Simulation summary

NiPd₂Sc₄Zn (R3̄m) by r²SCAN => B0 109 GPa
InNi₂Pt (I4̄m2) by GGA-PBEsol => cell volume per atom 13.8 Å3/atom
CoGe₄Mn₃Y₂ (P4̄m2) by r²SCAN => cell volume per atom 17.6 Å3/atom
NiSi2 (Fm-3m) by GGA-PBEsol => cell volume per atom 13.1 Å3/atom [experiment: volume = 13.17 Å³/atom (diffraction)]
CHf₂ (P3̄m1), in the Nb₂C lattice by r²SCAN => average nearest-neighbor distance 2.200 angstrom, avg. NN distance at the Hf site (3 neighbors) 2.200 angstrom
ZnGa2SiO6 (P-6m2) by r2SCAN+D3(BJ) => cell length a 3.126 angstrom, c 12.21 angstrom, density ρ 5.286 g/cm^3, average nearest-neighbor distance 1.810 angstrom, shortest center-to-vertex distance in the Zn coordination polyhedron 1.805 angstrom, distance from Zn to its farthest first-shell neighbor 1.805 angstrom
CdI2-type HfTe₂, -1.6% uniaxial strain parallel to [112̄0] by LDA => cell volume per atom 27.6 Å3/atom
BiCsHIn (P3m1), (0001) in-plane biaxial strain of +2% by GGA-PBEsol => cell volume per atom 32.7 Å3/atom